{"formula": "Cs₅Co₂O₉", "sg": "#1", "xc": "r²SCAN+U", "calculated band gap [eV]": 0.89}
{"formula": "sodium yttrium sulfide NaYS₂", "sg": "#12", "xc": "r²SCAN", "shear modulus [GPa]": 38, "Young's modulus [GPa]": 92}
{"formula": "potassium vanadium fluoride KV₂F₆", "sg": "#225", "xc": "r²SCAN", "volume [Å³/atom]": 14.1}
{"formula": "MnAsO₄", "sg": "#15", "xc": "a test of r²SCAN's magnetic order (no splitting calculated)", "mean altermagnetic splitting in HSE06 [eV]": 0.000}
{"formula": "barium cadmium hafnium oxide Ba₃CdHf₄O₁₂", "sg": "#38", "xc": "HSE06", "volume [Å³/atom]": 14.1}
{"formula": "scandium titanium vanadium silicide Sc₃TiVSi₃", "sg": "#162", "xc": "PBE", "energy of formation [eV/atom]": -0.72}
{"formula": "calcium vanadium oxide CaV₂O₅", "sg": "#59", "xc": "r²SCAN+U", "calculated band gap [eV]": 1.69}
{"formula": "thallium manganese chromium oxide TlMn₂Cr₂O₈", "sg": "#63", "xc": "r²SCAN+rVV10", "calculated band gap [eV]": 0.00}
{"formula": "rubidium cobalt manganese oxide RbCoMn₃O₈", "sg": "#8", "xc": "r²SCAN+rVV10", "lead of parallel spins over the best other order [meV per magnetic atom]": -20}
{"formula": "barium gallium tantalum oxide Ba₂GaTaO₆", "sg": "#225", "xc": "r²SCAN", "energy of formation [eV/atom]": -3.01}
{"formula": "ZnMnGe₂As₄", "sg": "#26", "xc": "r²SCAN", "net moment [μB/atom]": 0.00}
{"formula": "silver bromide AgBr", "sg": "#156", "xc": "HSE06", "volume [Å³/atom]": 28.4, "experiment": "AgBr (Fm-3m): volume = 24.07 Å³/atom (diffraction)"}